When eta-carbide W₆Fe₆C (100) is calculated with DFT (r2SCAN), the surface energy is 2.84 J/m2.

When RbAl2SbTe2 in P-4m2 is calculated with HSE06+D3, the volume is 31.2 Å³/atom.

We ran PBEsol, at the ground state's structure on LaSF in P63/mmc and found that its estimated depth of Ce³⁺'s 5d level below the conduction band is 0.30 eV.

We ran r2SCAN+rVV10 on orthorhombic ScSBr in Pmmn, #59 and found that its shear modulus is 22 GPa and its Young's modulus is 52 GPa.

When orthorhombic calcium copper nitride CaCuN in Pmmm, #47 is calculated with DFT (r2SCAN), the formation energy is -0.63 eV/atom.

When orthorhombic molybdenum nitride MoN in Cmce, #64 is calculated with DFT (r2SCAN), the volume is 10.1 Å³/atom. As measured, MoN (P63mc) has a volume of 10.01 Å³/atom (diffraction).

We ran DFT (r2SCAN) on tetragonal mercury beryllium telluride HgBe₄Te₅ in I-4m2, #119 and found that its shear modulus is 33 GPa and its Young's modulus is 82 GPa.

When rhombohedral ZnAlSbSe in R3m, #160 is calculated with HSE06+D3, the calculated least direct gap is 1.02 eV, the calculated band gap with spin-orbit coupling is 0.80 eV, the density is 4.82 g/cm³ and the energy above competing phases is 30 meV/atom.

We ran HSE06 with spin-orbit coupling on tetragonal CuAlGeSiP₄ in I-4, #82 and found that its calculated band gap is 1.47 eV.

We ran DFT (r2SCAN) on orthorhombic calcium nickel silicide Ca₂NiSi₃ (001) in Pmmn, #59 (spin-restricted) and found that its work function is 1.99 eV.

We ran DFT (r2SCAN) on interstitial C (Cᵢ) in tetragonal yttrium nickel antimonide YNi₄Sb₂ in I4/mcm, #140 and found that its binding energy of one added C atom is -1.53 eV, its volume that one added C atom takes up is 17.8 Å³ and its change of the cell's net moment with one C atom added is 0.00 μB.

We ran DFT (PBEsol) on rhombohedral palladium silicide PdSi₉ in R-3m, #166 and found that its formation energy is -0.07 eV/atom.